Computed values

r2SCAN predicts that BaPtGe3 (space group I4mm, No. 107) has a mean atomic volume of 22 Å³ per atom. Experiment gives it a volume of 21.31 Å³/atom (293 K, diffraction).
PBE predicts that Pa2O3N (space group P-4m2, No. 115) has a mean atomic volume of 13 Å³ per atom.
r2SCAN gives LuInGa2 (space group P4/mmm, No. 123) a mean atomic volume of 20 Å³ per atom.
r2SCAN gives K2Hf2P3F (space group R-3m, No. 166) a mean atomic volume of 21 Å³ per atom.
r²SCAN+rVV10 predicts that BiThTe (space group I4/mmm) has a mean atomic volume of 31 Å³ per atom.
r2SCAN gives ZrRuP (space group Pnma, No. 62) a mean atomic volume of 15 Å³ per atom.
PBEsol gives Ti2SnB2 (space group P-6m2, No. 187) a mean atomic volume of 13 Å³ per atom.
r2SCAN gives PtCd3 (space group I4/mmm, No. 139) a mean atomic volume of 18 Å³ per atom.
r2SCAN gives Mo2In7C (space group P-3m1, No. 164) a mean atomic volume of 21 Å³ per atom.
r2SCAN predicts that NaBeAlF6 (space group P-31c) has a mean atomic volume of 10 Å³ per atom.
rev-vdW-DF2 gives Sr2SnN (space group Cmcm, No. 63) a mean atomic volume of 25 Å³ per atom.
PBEsol predicts that KCu8Se2 (space group Cmmm) has a mean atomic volume of 15 Å³ per atom.
r2SCAN gives LiBaRhF6 (space group P312, No. 149) a mean atomic volume of 15 Å³ per atom.
r²SCAN+rVV10 gives LiAgI2 (space group Pmc2_1, No. 26) a mean atomic volume of 33 Å³ per atom.
r2SCAN predicts that CuZnSb (space group F-43m, No. 216) has a mean atomic volume of 20 Å³ per atom.
r2SCAN gives orthorhombic HCl a mean atomic volume of 20 Å³ per atom. In the lab, HCl (Cmc21) shows a volume of 19.77 Å³/atom (diffraction).